MACE-MPA-0 (machine-learned potential) gives CuMgO2 in Amm2, No. 38 an isotropic shear modulus μ (Hill approximation) of 43.21 GPa, an E_Hill of 114.1 GPa and a frequency of the highest optical mode at Γ in the computed cell of 534.9 cm⁻¹.
PET-MAD-S 1.6 (machine-learned potential) predicts that V3WP4 in P-3m1, No. 164 has an isotropic shear modulus μ (Hill approximation) of 129.2 GPa, an E_Hill of 315.2 GPa, a c11 of 291.1 GPa, a c12 of 92.52 GPa, a c13 of 143.6 GPa and a c33 of 380.5 GPa.
PET-OMAD-S (machine-learned potential) gives ordered Ga0.5In0.5Sb in P3m1, No. 156 an isotropic shear modulus μ (Hill approximation) of 21.37 GPa, an E_Hill of 55.13 GPa, a c11 of 72.08 GPa, a c12 of 31.78 GPa, a c13 of 24.50 GPa and a c33 of 88.03 GPa.
MACE-MPA-0 (machine-learned potential) gives NiPd2Co in Cm, No. 8 an isotropic shear modulus μ (Hill approximation) of 68.76 GPa, an E_Hill of 182.6 GPa, a VRH Poisson's ratio of 0.328, a speed of sound (longitudinal, polycrystalline) of 5.112 km s⁻¹, a transverse sound velocity v_t of the polycrystalline aggregate of 2.588 km s⁻¹ and a Θ_D (elastic) of 364.0 K.
PET-OMat-S (machine-learned potential) predicts that Cu2Co in Fm-3m, No. 225 has an isotropic shear modulus μ (Hill approximation) of 11.14 GPa, an E_Hill of 32.29 GPa, a c11 of 117.2 GPa, a c12 of 102.9 GPa and a c44 of 14.99 GPa.
PET-OMat-S+D3(BJ) (machine-learned potential) gives magnesium chloride (MgCl2) in P-4m2, No. 115 an isotropic shear modulus μ (Hill approximation) of 8.56 GPa, an E_Hill of 22.07 GPa, an E − E(R-3m) of 123.3 meV/atom and a VRH Poisson's ratio of 0.288.
r²SCAN gives ScAl3O6 in R-3 an isotropic shear modulus μ (Hill approximation) of 123.5 GPa, an E_Hill of 306.5 GPa, a c11 of 447.5 GPa, a c12 of 134.4 GPa and a c13 of 75.44 GPa.
LDA predicts that fluorite-type mercuric fluoride has an isotropic shear modulus μ (Hill approximation) of 19.48 GPa, an E_Hill of 55.43 GPa, a c11 of 172.3 GPa, a c12 of 92.77 GPa and a c44 of 11.55 GPa.
PBE predicts that ordered Sn0.5Ge0.5 in F-43m, No. 216 has an isotropic shear modulus μ (Hill approximation) of 28.91 GPa, an E_Hill of 71.77 GPa, an E − E(P3m1) of -51.65 meV/atom, a VRH Poisson's ratio of 0.241, an empirical Vickers hardness estimate of 4.366 GPa and a speed of sound (longitudinal, polycrystalline) of 3.993 km s⁻¹.
SevenNet-l3i5+D3(BJ) (machine-learned potential) predicts that AlB5As6 in P-6m2, No. 187 has an isotropic shear modulus μ (Hill approximation) of 21.91 GPa, an E_Hill of 56.93 GPa, a c11 of 214.1 GPa, a c12 of 122.0 GPa, a c13 of -9.72 GPa and a c33 of 27.52 GPa.
PET-MAD-S 1.6+D3(BJ) (machine-learned potential) predicts that BiAsSeTe2 in R3m, No. 160 has an isotropic shear modulus μ (Hill approximation) of 19.04 GPa, an E_Hill of 47.91 GPa, a c11 of 72.89 GPa, a c12 of 21.97 GPa, a c13 of 20.60 GPa and a c33 of 39.15 GPa.
PET-OMat-S (machine-learned potential) gives MnRu3O8 in C2/m, No. 12 an isotropic shear modulus μ (Hill approximation) of 90.81 GPa and an E_Hill of 235.4 GPa.
MACE-MPA-0 (machine-learned potential) gives strontium bromide (SrBr2) in Fm-3m, No. 225 (with the lattice vectors of SrCl2) an isotropic shear modulus μ (Hill approximation) of 17.93 GPa, an E_Hill of 49.39 GPa, a c11 of 119.4 GPa, a c12 of 40.74 GPa, a c44 of 9.94 GPa and a VRH Poisson's ratio of 0.377.
PET-OMAD-S (machine-learned potential) predicts that rock-salt GaN in Fm-3m has an isotropic shear modulus μ (Hill approximation) of 154.5 GPa, an E_Hill of 383.4 GPa, a c11 of 366.1 GPa, a c12 of 186.8 GPa, a c44 of 222.4 GPa and a VRH Poisson's ratio of 0.241. Experimentally, GaN (P63mc) has a Young's modulus of 320 GPa and a Poisson's ratio of 0.183 (298 K). Experimentally, GaN (wurtzite, P63mc) has a shear modulus of 121 GPa (single crystal, indentation).
MACE-MPA-0 (machine-learned potential) gives Al2YLaO6 in P-3m1, No. 164 an isotropic shear modulus μ (Hill approximation) of 35.48 GPa, an E_Hill of 98.57 GPa, a c11 of 149.7 GPa, a c12 of 137.7 GPa, a c13 of 133.7 GPa and a c33 of 268.8 GPa.
MACE-MPA-0 (machine-learned potential) gives scandium niobate (ScNbO4) in Pmc21, No. 26 an isotropic shear modulus μ (Hill approximation) of 70.69 GPa, an E_Hill of 182.7 GPa, a VRH Poisson's ratio of 0.292, a speed of sound (longitudinal, polycrystalline) of 7.024 km s⁻¹, a transverse sound velocity v_t of the polycrystalline aggregate of 3.807 km s⁻¹ and a Θ_D (elastic) of 561.1 K.
CHGNet 0.3.0 (machine-learned potential) predicts that B2 ZnAg has an isotropic shear modulus μ (Hill approximation) of 4.38 GPa, an E_Hill of 12.90 GPa, a c11 of 85.67 GPa, a c12 of 82.76 GPa, a c44 of 8.75 GPa and a VRH Poisson's ratio of 0.474. Experiment gives ZnAg (Pm-3m) a C11 of 101.9 GPa (ultrasonic pulse-echo data of Matsuo 1980) and a C44 of 54.8 GPa (ultrasonic pulse-echo data of Matsuo 1980).
Stillinger-Weber (force field) predicts that CdHgTe2 in Pmn21 has an isotropic shear modulus μ (Hill approximation) of 17.10 GPa, an E_Hill of 45.22 GPa, a VRH Poisson's ratio of 0.323, a speed of sound (longitudinal, polycrystalline) of 3.060 km s⁻¹, a transverse sound velocity v_t of the polycrystalline aggregate of 1.566 km s⁻¹ and a Θ_D (elastic) of 161.5 K.
PBE+D3(BJ) predicts that KAgGeF6 in F-43m has an isotropic shear modulus μ (Hill approximation) of 9.94 GPa, an E_Hill of 27.54 GPa, a c11 of 71.24 GPa, a c12 of 24.14 GPa and a c44 of 5.09 GPa.
CHGNet 0.3.0 (machine-learned potential) gives Fe2BiInO6 in R3, No. 146 an isotropic shear modulus μ (Hill approximation) of 42.50 GPa, an E_Hill of 111.1 GPa, a c11 of 181.2 GPa, a c12 of 89.95 GPa, a c13 of 60.16 GPa and a c33 of 116.3 GPa.
SevenNet-l3i5 (machine-learned potential) gives Ru2LaBaO6 in Fm-3m, No. 225 an isotropic shear modulus μ (Hill approximation) of 56.09 GPa, an E_Hill of 151.7 GPa, a c11 of 258.3 GPa, a c12 of 126.9 GPa, a c44 of 50.46 GPa and a VRH Poisson's ratio of 0.352.
PBE+D3(BJ) gives Cd2AsCl in P3m1, No. 156 (remark: doubtful) an isotropic shear modulus μ (Hill approximation) of 4.70 GPa, an E_Hill of 13.42 GPa, a c11 of 54.53 GPa, a c12 of 49.81 GPa, a c13 of 17.55 GPa and a c33 of 31.03 GPa.
BLYP gives rocksalt indium nitride in Fm-3m, No. 225 an isotropic shear modulus μ (Hill approximation) of 82.54 GPa, an E_Hill of 203.0 GPa, a c11 of 203.7 GPa, a c12 of 85.81 GPa, a c44 of 103.4 GPa and a VRH Poisson's ratio of 0.230.
PET-OMAD-S (machine-learned potential) predicts that MgCdSe2 in P3m1 has an isotropic shear modulus μ (Hill approximation) of 12.60 GPa, an E_Hill of 34.72 GPa, a c11 of 65.28 GPa, a c12 of 42.17 GPa, a c13 of 34.51 GPa and a c33 of 73.25 GPa.
PET-MAD-S 1.6 (machine-learned potential) predicts that Al3Nb3C5 in P63/mmc, No. 194 has an isotropic shear modulus μ (Hill approximation) of 135.2 GPa, an E_Hill of 333.4 GPa, a c11 of 402.6 GPa, a c12 of 161.5 GPa, a c13 of 114.6 GPa and a c33 of 313.4 GPa.
GFN1-xTB (tight binding) predicts that SnSi4Ge5 in Imm2 has an isotropic shear modulus μ (Hill approximation) of 35.57 GPa, an E_Hill of 92.13 GPa, a VRH Poisson's ratio of 0.295, an empirical Vickers hardness estimate of 5.371 GPa and a speed of sound (longitudinal, polycrystalline) of 5.444 km s⁻¹.
PET-MAD-S 1.6 (machine-learned potential) gives SnGe2WO8 in Cmm2, No. 35 an isotropic shear modulus μ (Hill approximation) of 113.2 GPa and an E_Hill of 284.8 GPa.
SevenNet-l3i5 (machine-learned potential) gives HfZr2N3 in Immm, No. 71 an isotropic shear modulus μ (Hill approximation) of 122.9 GPa, an E_Hill of 316.9 GPa, a VRH Poisson's ratio of 0.289, a speed of sound (longitudinal, polycrystalline) of 6.695 km s⁻¹, a transverse sound velocity v_t of the polycrystalline aggregate of 3.644 km s⁻¹ and a Θ_D (elastic) of 527.9 K.
MACE-MPA-0 (machine-learned potential) predicts that ordered MgSn0.5Ge0.5O3 in R3, No. 146 has an isotropic shear modulus μ (Hill approximation) of 80.55 GPa, an E_Hill of 205.0 GPa, a c11 of 297.1 GPa, a c12 of 119.9 GPa, a c13 of 75.03 GPa and a c33 of 235.1 GPa.
PET-OMat-S (machine-learned potential) gives Mn2Pt in Immm, No. 71 (remark: not the ground state) an isotropic shear modulus μ (Hill approximation) of 61.33 GPa, an E_Hill of 165.2 GPa, a VRH Poisson's ratio of 0.347, a speed of sound (longitudinal, polycrystalline) of 4.715 km s⁻¹, a transverse sound velocity v_t of the polycrystalline aggregate of 2.284 km s⁻¹ and a Θ_D (elastic) of 314.4 K.
PBEsol gives In2GaAsSb2 in P3m1 (remark: doubtful) an isotropic shear modulus μ (Hill approximation) of 22.23 GPa, an E_Hill of 57.93 GPa, a c11 of 79.73 GPa, a c12 of 39.01 GPa, a c13 of 27.04 GPa and a c33 of 95.10 GPa.
MACE-MPA-0 (machine-learned potential) predicts that MnVZr in Imma, No. 74 has an isotropic shear modulus μ (Hill approximation) of 47.46 GPa and an E_Hill of 130.4 GPa.